Fe3CoNi8 (space group C2/m, no. 12); MEAM (force field); volume 11.2 Å³ per atom
CV2 (space group P-3m1, no. 164), (11-20) biaxial strain, ε = -2%; LDA; volume 10.1 Å³ per atom [experiment: unstrained CV2 (Pbcn): volume = 10.99 Å³/atom (diffraction)]
TiMnO3-II, (0001) biaxial strain, ε = -1.6%; rigid-ion Morse (force field); volume 10.5 Å³ per atom [experiment: unstrained TiMnO3 (R-3): volume = 10.89 Å³/atom (diffraction)]
Cu4Zn2SiGeS8 (space group Amm2, no. 38); SevenNet-l3i5 (machine-learned potential); volume 18.7 Å³ per atom
BaLa2SnO6 (space group P4/mmm); r²SCAN; volume 18.6 Å³ per atom
Mg2Pb3S3Se2 (space group Imm2, no. 44), at p = 4 GPa; r²SCAN; volume 22.9 Å³ per atom
AgCuZnGeTe4 (space group I-4), +2% biaxial strain in the (001) plane; SevenNet-0 (machine-learned potential); volume 30.0 Å³ per atom
Cu6BiSbSe8 (space group Amm2, no. 38), (001) biaxial strain, ε = +2.4%; GGA-PBEsol; volume 22.9 Å³ per atom
Ba2CuPd3Zn4 (space group C222), +2% uniaxial strain along [100]; r²SCAN; volume 21.0 Å³ per atom
Ag2BiGaSe4 (space group P1, no. 1), P1 ordering; r²SCAN; volume 22.6 Å³ per atom
Cs3SbBr6 (space group Fm-3m, no. 225); MACE-MPA-0+D3(BJ) (machine-learned potential); volume 46.3 Å³ per atom
La2YAu3O6 (space group C2/m, no. 12); SevenNet-l3i5 (machine-learned potential); volume 18.9 Å³ per atom
TiNb2Sn (space group P4_2/mmc, no. 131); GGA-PBEsol; volume 17.9 Å³ per atom
Co2NiCu2Al5 (space group Cm, no. 8); GGA-PBEsol; volume 12.9 Å³ per atom
NbMoRuIr5 (space group Pmm2); GGA-PBEsol; volume 14.3 Å³ per atom
La2Cu2PbSn (space group P-6m2, no. 187), (0001) biaxial strain, ε = +0.8%; LDA; volume 24.0 Å³ per atom
Cd5Ir6Al (space group Immm); vdW-DF-cx; volume 16.0 Å³ per atom
niobium monoarsenide (space group I4_1md, no. 109), under uniaxial strain of -0.75% in the [110] direction; BEEF-vdW; volume 17.7 Å³ per atom [experiment: unstrained NbAs (I41md): volume = 17.39 Å³/atom (diffraction)]
lead zinc tungstate (space group I4/m, no. 87); HSE; volume 12.8 Å³ per atom
TaWSSe3 (space group P-3m1, no. 164), at p = 6 GPa; HSE06+D3(BJ); volume 17.8 Å³ per atom
Rb2Al2Se3S (space group P1, no. 1), at p = 3 GPa; MACE-MPA-0 (machine-learned potential); volume 27.7 Å³ per atom
LaCuPb (space group P6_3mc, no. 186); HSE; volume 25.6 Å³ per atom
C12H10Cl2HgN2O4 (space group P-1, no. 2), at p = 1 GPa; PET-MAD-S 1.6+D3(BJ) (machine-learned potential); volume 10.4 Å³ per atom [experiment: C12H10Cl2HgN2O4 (P-1) at ambient pressure: volume = 11.63 Å³/atom (298 K, diffraction)]
C2H6N10S2 (space group P-1, no. 2); PET-OMat-S+D3(BJ) (machine-learned potential); volume 10.6 Å³ per atom
ScPd6Sb (space group P4/mmm, no. 123), (100) biaxial strain, ε = -1.2%; SevenNet-l3i5 (machine-learned potential); volume 16.3 Å³ per atom
LuScCu2O2Se2 (space group P4mm, no. 99); GGA-PBEsol; volume 14.9 Å³ per atom
Zr3Si5C8 (space group P3m1, no. 156); PET-OMAD-S (machine-learned potential); volume 12.5 Å³ per atom
Zr2NbCo2 (space group Immm, no. 71); HISS; volume 16.6 Å³ per atom
Ga7N2As3Sb2 (space group R3m), at 2 GPa; PET-OMAD-S (machine-learned potential); volume 20.2 Å³ per atom
Pb3CdS2Se2 (space group R3m, no. 160), (11-20) biaxial strain, ε = -1.5%; r²SCAN; volume 26.0 Å³ per atom
φ-AgIn2, under uniaxial strain of -1.5% in the [001] direction; HISS; volume 22.3 Å³ per atom [experiment: unstrained AgIn2 (I4/mcm): volume = 22.17 Å³/atom (diffraction)]
Hf3Ge2SiN8 (space group R3m); SevenNet-0 (machine-learned potential); volume 11.5 Å³ per atom